Compound & Symmetry & System & expt. & Functional & Remark & Calculated energy band gap [eV] \\
\hline
Al$_5$FeMn$_4$ & P4/mmm & - & - & HSE & - & 0.00 \\
Sb$_4$O$_7$ & P$\bar{1}$ & - & - & GGA-PBEsol & - & 2.32 \\
TaTe2 & R3m & sheet, 1 layer & bulk TaTe2 (C2/m): band gap 0 eV (metallic, no gap) & rVV10 & - & 0.00 \\
Pd$_6$La$_2$B & P$\bar{3}$m1 & (0001) facet, 21.2 Å thick film & - & HSE12s & - & 0.00 \\
PtPd4Bi & C2/m & (010) surface, 8.5 Å film & - & r2SCAN+SOC & - & 0.00 \\
Th$_2$NSbO & I$\bar{4}$m2 & (100) facet, 10.0 Å thick film & - & r²SCAN & - & 0.00 \\
Pb$_6$Ca$_4$As$_6$O$_{24}$BrCl & P$\bar{3}$ & - & - & HSE & - & 4.67 \\
GaIn$_2$As$_3$ & Cmc2$_1$ & (100) facet, 4.1 Å thick film & - & HSE & - & 2.54 \\
ordered Mg$_{0.5}$Zn$_{0.5}$O & P4/nmm & (100) facet, 4.5 Å thick film & Mg0.5Zn0.5O (alloy): band gap 4.5 eV (film, metastable solid solution) & HISS & - & 2.16 \\
Ba2Ag & Pnma & (010) surface, 7.1 Å film & - & GGA-PBEsol & - & 0.00 \\
TiPo & P6$_3$/mmc & (11$\bar{2}$0) facet, 5.6 Å thick film & - & GGA-PBEsol & - & 0.00 \\
CdSn$_2$SeTe$_2$ & C2 & - & - & GGA-PBEsol & - & 0.00 \\
AlCu$_2$ & I4$_1$/amd & - & - & HISS & - & 0.00 \\
ordered InAs$_{0.5}$Sb$_{0.5}$ & C2/m & - & InAs0.5Sb0.5 (alloy, zinc blende, F-43m): band gap 0.11 eV (film, 5 K, magneto-infrared transmission) & GGA-PBEsol & - & 0.00 \\
PdCuSn & I4/mmm & (001) surface, 20.3 Å film & - & HSE & - & 0.00 \\
La$_{12}$AlLu$_2$YO$_4$ & Pmm2 & - & - & r2SCAN+D3(BJ) & - & 0.00 \\
SnCaO$_3$ & Pnma & (100) facet, 5.7 Å thick film & bulk SnCaO3 (Pnma): optical gap 4.44 eV (at an unstated temperature) & r²SCAN & - & 2.53 \\
GaZn$_2$NO$_2$ & Cmc2$_1$ & (100) facet, 4.8 Å thick film & - & HSE & - & 3.01 \\
AlCu$_5$Ni$_6$ & Immm & (001) facet, 10.7 Å thick film & - & HSE & - & 0.00 \\
L-Mg$_2$NF & - & (001) facet, 5.0 Å thick film & - & GLLB-SC & - & 4.29 \\
VTiC$_2$ & P6$_3$/mmc & (11$\bar{2}$0) facet, 6.0 Å thick film & - & HSE & - & 0.00 \\
AuCsC$_2$ & P4/mmm & (110) facet, 16.7 Å thick film & - & r2SCAN+rVV10+SOC & - & 1.48 \\
AgKCl$_3$ & C2/c & - & - & HSE & - & 0.00 \\
Ga$_6$P$_5$As & P31m & (10$\bar{1}$0) facet, 5.8 Å thick film & - & HISS & - & 1.96 \\
ZrTiMn4 & - & (10-10) film, about 12 Å thick, with Co for the outermost Mn & - & GGA-PBEsol & doubtful & 0.00 \\
Y2Ga2I5Cl3 & P1 & - & - & HSE & - & 2.49 \\
PtK$_2$RbO$_4$ & I$\bar{4}$m2 & (100) facet, 9.5 Å thick film & - & HSE & - & 0.00 \\
InRu$_3$Sc$_2$ & Cmmm & (100) facet, 8.8 Å thick film & - & HSE & - & 0.00 \\
TaRuGe & P-6m2 & (11-20) surface, 6.4 Å film & - & r2SCAN+rVV10 & - & 0.00 \\
TlCdInBr6 & P312 & (11-20) surface, 7.0 Å film & - & GGA-PBEsol & - & 2.72 \\
AlAu$_2$La$_2$ & P4/mbm & - & - & GGA-PBEsol & - & 0.00 \\
GaRh$_2$Ta & P4/mmm & - & - & OFR2 & - & 0.00 \\